## ZrCeO2S2 (R3m), two-dimensional (2D) nanosheet, layer number N = 1
SCAN results
remark: doubtful
ionization potential (IP): 7.7 eV

## rutile-type CaBr2 (P42/mnm), (001) surface, 8.8 Å film
PBEsol+D3 results
ionization potential (IP): 6.6 eV

## ordered Sc0.25In0.25Al0.5N(11-20) slab (P3m1), 5.0 Å thick film
DFT-PBE results
ionization potential (IP): 4.7 eV

## InAl5N6(010) slab (C2/m), 13.3 Å thick film
DFT-PBE results
ionization potential (IP): 4.5 eV

## WSSe (R3m), two-dimensional (2D) nanosheet, 2-layer stack
PBEsol+D3(BJ)-ATM results
remark: doubtful
ionization potential (IP): 4.3 eV

## LiGaO2 (P4/mmm), (110) surface, 4.2 Å film
DFT-PBE results
ionization potential (IP): 5.8 eV

## AlInO3 (R3c), (11-20) surface, 5.2 Å film
PBE+D3(BJ) results
ionization potential (IP): 6.5 eV

## ordered W0.5Mo0.5O3 (Amm2), two-dimensional (2D) nanosheet, layer number N = 1
DFT-PBE results
remark: doubtful
ionization potential (IP): 8.7 eV

## Tl2As2TiS6(10-10) slab (P-3), 11.4 Å thick film
DFT-r2SCAN results
ionization potential (IP): 5.1 eV

## B3 TiC(110) slab, 8.4 Å thick film
DFT-PBE results
ionization potential (IP): 3.4 eV

## zincite (ZnO), (10-10)-oriented surface, 5.6 Å thick film
DFT-PBEsol results
ionization potential (IP): 5.9 eV
experiment: ionisation energy = 8 eV ((10-10) face)

## anhydrite (CaSO4) (Cmcm), (100)-oriented surface, 7.0 Å thick film
HSE06@PBE results
ionization potential (IP): 8.8 eV

## InTe(110) slab (C2/m), 8.3 Å thick film
r2SCAN+rVV10 results
ionization potential (IP): 5.4 eV

## Al3NPAs (P3m1), (11-20) surface, 7.3 Å film
DFT-r2SCAN results
ionization potential (IP): 5.5 eV

## ordered Hf0.5Ti0.5Se2(010) slab (Pc), 6.5 Å thick film
WC results
ionization potential (IP): 6.0 eV

## PbSnSSe (R3m), (11-20) surface, 8.4 Å film
DFT-PBE results
ionization potential (IP): 4.4 eV

## ordered W0.75Mo0.25S1.5Se0.5 (Cm), two-dimensional (2D) nanosheet, layer number N = 1
PBE+D3(BJ) results
remark: doubtful
ionization potential (IP): 5.3 eV

## w-BN(11-20) slab, 6.4 Å thick film
revPBE results
ionization potential (IP): 6.3 eV

## PtSnS4, two-dimensional (2D) nanosheet
DFT-PBEsol results
ionization potential (IP): 6.1 eV

## CsI3 (Pnma), (001) surface, 10.1 Å film
r2SCAN+rVV10 results
ionization potential (IP): 6.2 eV

## α-cristobalite SiO2(100) slab (P4_12_12), 5.0 Å thick film
DFT-PBE results
ionization potential (IP): 8.6 eV
experiment: SiO2 (amorphous): ionisation energy = 9.4 eV

## Sc2Ge2S5 (P-3m1), two-dimensional (2D) nanosheet, 2-layer stack
optB88-vdW results
ionization potential (IP): 6.2 eV

## MgZnO2 (P-6m2), (11-20) surface, 8.8 Å film
HSE06@PBE results
ionization potential (IP): 6.3 eV

## Al3PAs2 (I-4m2), (100) surface, 10.0 Å film
DFT-PBE results
ionization potential (IP): 5.4 eV

## TlAgSe(010) slab (Pnma), 4.7 Å thick film
DFT-PBE results
ionization potential (IP): 3.9 eV

## OsCaSrH6(110) slab (F-43m), 5.2 Å thick film
DFT-PBEsol results
ionization potential (IP): 3.9 eV

## Sn3SSe5 (R3), sheet, 1 layer
HSE06@PBE results
remark: doubtful
ionization potential (IP): 6.6 eV

## TaLuO4(001) slab (P2/c), 7.9 Å thick film
PBE+rVV10L results
ionization potential (IP): 6.3 eV

## Ga2InP2Sb(11-20) slab (P3m1), 4.1 Å thick film
DFT-PBEsol results
ionization potential (IP): 5.3 eV

## ordered In0.5Ga0.5S (R3m), two-dimensional (2D) nanosheet, layer number N = 1
PBE+D3(BJ) results
remark: doubtful
ionization potential (IP): 6.5 eV

## HgCd2STe2(010) slab (Imm2), 8.9 Å thick film
HSE06@PBE results
ionization potential (IP): 5.7 eV

## ordered In0.5Ga0.5Sb(11-20) slab (P3m1), 4.4 Å thick film
DFT-PBEsol results
ionization potential (IP): 5.1 eV